| Crystal | Symmetry | Theory | Result | experiment |
|---|---|---|---|---|
| K5CuO4 | P-1 | r2SCAN+U | theoretical E_g (direct) 0.97 eV | - |
| ordered Ge0.5Si0.5 | P-3m1, no. 164 | HSE06 | theoretical E_g (direct) 0.74 eV; theoretical SOC-corrected band gap 0.65 eV; calculated density 3.91 g/cm3; formation energy ΔE_cp relative to the most competing phases 30 meV atom⁻¹ | Ge0.5Si0.5 (alloy, amorphous): optical gap 1.43 eV (film, hydrogenated a-Si,Ge:H, about 50 at.% Ge, magnetron sputtered, Tauc plot) |
| AgGaSnSiP4 | Pc, no. 7 | HSE06 | theoretical E_g (direct) 1.49 eV; theoretical SOC-corrected band gap 1.46 eV | - |
| TlGaAl2As4 | P-421m | HSE06 | theoretical E_g (direct) 1.03 eV | - |
| (NH4)2K10NaZn6RhF28 | P1, no. 1 | HSE06 | theoretical E_g (direct) 4.59 eV; theoretical SOC-corrected band gap 4.50 eV | - |
| cadmium zinc oxide Cd2ZnO3 | Cmc21, no. 36 | HSE06+D3 | theoretical E_g (direct) 1.44 eV; calculated density 6.55 g/cm3; formation energy ΔE_cp relative to the most competing phases 57 meV atom⁻¹ | - |
| zinc oxide ZnO | P63mc, no. 186 | HSE06 | theoretical E_g (direct) 2.46 eV | ZnO (hexagonal, P63mc): band gap 3.3 eV |
| Sr2SF2 | P-3m1, no. 164 | PBE0 | theoretical E_g (direct) 5.40 eV; theoretical SOC-corrected band gap 5.34 eV; calculated density 3.93 g/cm3; formation energy ΔE_cp relative to the most competing phases 28 meV atom⁻¹ | - |
| manganese telluride MnTe | F-43m, no. 216 | HSE06 | theoretical E_g (direct) 2.79 eV | MnTe (zincblende, F-43m): band gap 3.2 eV (film, s-p bandgap, MBE epilayer, optical reflectance) |
| ordered Cd0.5Zn0.5Te | I-42d, no. 122 | r2SCAN+rVV10 | theoretical E_g (direct) 1.45 eV | - |
| aluminum telluride AlTe | R3m, no. 160 | HSE06 | theoretical E_g (direct) 2.42 eV; theoretical SOC-corrected band gap 1.37 eV | - |
| Ca4GeTe5 | R-3m, no. 166 | HSE06 | theoretical E_g (direct) 2.19 eV; theoretical SOC-corrected band gap 1.95 eV | - |
| Mg3Te2Se2 | P21/c, no. 14 | HSEsol | theoretical E_g (direct) 2.49 eV; theoretical SOC-corrected band gap 2.14 eV; calculated density 4.20 g/cm3; formation energy ΔE_cp relative to the most competing phases 77 meV atom⁻¹ | - |
| calcium vanadium oxide CaV2O6 | Cmme, no. 67 | r2SCAN+U | theoretical E_g (direct) 3.27 eV | - |
| Li4Al8Nb3VN16 | P21 | HSE06 | theoretical E_g (direct) 3.41 eV | - |
| Cs2Pt3Se4 | Fmmm | HSE06 | theoretical E_g (direct) 2.31 eV | - |
| Tl3AsS3 | R3m | HSE06 | theoretical E_g (direct) 1.50 eV | - |
| osmium tungsten telluride OsW2Te4 | P1, no. 1 | HSE06 | theoretical E_g (direct) 1.05 eV | - |
| copper tantalum selenide Cu3TaSe4 | P-43m, no. 215 | B3LYP | theoretical E_g (direct) 3.43 eV; theoretical SOC-corrected band gap 2.89 eV; calculated density 5.59 g/cm3; formation energy ΔE_cp relative to the most competing phases -148 meV atom⁻¹ | band gap 2.43 eV (powder, optical absorption) |
| HfGe2O6 | P42/mnm | HSE06 | theoretical E_g (direct) 4.46 eV; calculated density 7.47 g/cm3; formation energy ΔE_cp relative to the most competing phases 102 meV atom⁻¹ | - |
| lutetium zinc sulfide Lu2ZnS4 | Fd-3m, no. 227 | HSE06 | theoretical E_g (direct) 1.65 eV; theoretical SOC-corrected band gap 1.59 eV | Lu2ZnS4 (olivine type, Pnma): band gap 3.7 eV |
| tantalum iron tin telluride Ta2Fe2SnTe | P-4m2, no. 115 | HSE06 | theoretical E_g (direct) 2.11 eV | - |
| Cu2HgSiSe2S2 | C2, no. 5 | HSE06 | theoretical E_g (direct) 1.20 eV | - |
| cesium thallium gallium telluride Cs2TlGaTe4 | C2, no. 5 | HSE06 | theoretical E_g (direct) 1.92 eV; theoretical SOC-corrected band gap 1.46 eV | - |